DFT results

[PET-MAD-S 1.6+D3(BJ) (machine-learned potential)] Cs2NaLuI6 (space group Fm-3m): volume = 43.3 Å³/atom
[rigid-ion Morse (force field)] Ca2SiGeO6 (space group Fm-3m): volume = 10.1 Å³/atom
[HSE03] La2CuOsSi6 (space group Amm2): volume = 17.9 Å³/atom
[GFN1-xTB (tight binding)] Sn7Si (space group R3m, rhombohedral), (11-20) biaxial strain, ε = +1.5%: volume = 33.0 Å³/atom
[PBEsol] LaScGe2O7 (space group C2): volume = 13.6 Å³/atom
[optPBE-vdW] Cu2Sn2AsBiSb2 (space group C2): volume = 29.5 Å³/atom
[MACE-MPA-0 (machine-learned potential)] In5Al3Ni4 (space group P-43m, cubic): volume = 18.4 Å³/atom
[r²SCAN] lithium orthoniobate (Li3NbO4) (space group I4/mmm, tetragonal), external pressure of 6 GPa: volume = 8.5 Å³/atom; vs experiment: Li3NbO4 (C2/m) at ambient pressure: volume 9.48 Å³/atom (300 K, diffraction)
[PBEsol] HgMgSe2 (space group R3m, rhombohedral): volume = 27.5 Å³/atom
[r²SCAN] MgIn2S4 (space group I-4): volume = 25.5 Å³/atom; vs experiment: MgIn2S4 (Fd-3m): volume 21.80 Å³/atom (diffraction)
[r²SCAN+rVV10] YNiHgGe2 (space group I-4m2): volume = 18.3 Å³/atom
[PBEsol] NbAg3S2TeSe (space group Cm, monoclinic), (001) biaxial strain, ε = +1%: volume = 28.0 Å³/atom
[r²SCAN] thortveitite (scandium disilicate) (space group C2/m, monoclinic), +1% [001] uniaxial strain: volume = 11.5 Å³/atom; vs experiment: unstrained Sc2Si2O7 (C2/m): volume 11.47 Å³/atom (diffraction)
[GFN1-xTB (tight binding)] GeSi6C (space group R3m): volume = 19.9 Å³/atom
[PBEsol] CuBaPF (space group P4/nmm, tetragonal): volume = 18.7 Å³/atom
[r²SCAN] Li2SrO2 (space group P-3m1): volume = 12.0 Å³/atom
[EAM (force field)] Ni5Ti (space group Cmmm, orthorhombic): volume = 11.7 Å³/atom
[HSE06] WSnCu6Se4S4 (space group Imm2, orthorhombic): volume = 21.6 Å³/atom
[vdW-DF-C09] α-AgGaO2 (space group R-3m), -1% biaxial strain in the (0001) plane: volume = 11.9 Å³/atom; vs experiment: unstrained AgGaO2 (Pna21): volume 13.59 Å³/atom (293 K, diffraction)
[PBEsol] In2Al2P3As (space group P-4m2), +1.5% uniaxial strain along [110]: volume = 23.5 Å³/atom
[r²SCAN] CuRuHfSi2 (space group I-4m2, tetragonal): volume = 14.5 Å³/atom
[PET-MAD-S 1.6 (machine-learned potential)] Au2ScLuO6 (space group P2/m, monoclinic), (100) biaxial strain, ε = +4.5%: volume = 14.4 Å³/atom
[MACE-MPA-0 (machine-learned potential)] Ti2Hf2O (space group P4/mmm, tetragonal): volume = 16.1 Å³/atom
[PBEsol] Li3CeBi2 (space group P-3m1), -0.75% biaxial strain in the (10-10) plane: volume = 22.8 Å³/atom; vs experiment: unstrained Li3CeBi2 (P-3m1): volume 23.63 Å³/atom (200 K, diffraction)